Computed values

Formula  Symmetry  measured  Theory  Formation energy [eV per atom]
GdTl₃  Pm-3m, No. 221  formation enthalpy = -35.22 kcal/mol (AuCu3 type, 298 K, DTA)  DFT (r2SCAN)  -0.30
SrPd₄Bi₂  P4₂/mnm, No. 136  -  DFT (r2SCAN)  -0.47
Bi₂Si₂O₇  C2/m, No. 12  -  DFT (r2SCAN)  -2.24
Sc₁₆PdCu₃₂Ga₁₅  Im-3m, No. 229  -  DFT (r2SCAN)  -0.40
Ba₂₄Bi₁₅SbO₆₄  R3m, No. 160  -  DFT (r2SCAN)  -1.94
ScIn(AsO₄)₂  C2/m, No. 12  -  hybrid DFT (HSE06)  -1.90
NaLu(SO₄)₂  I-4, No. 82  -  DFT (r2SCAN)  -2.15
orthorhombic HoFeO₃  -  formation enthalpy = -1364 kJ/mol (298.15 K, solid-state electrochemical cells and DSC)  hybrid DFT (HSE06)  -2.78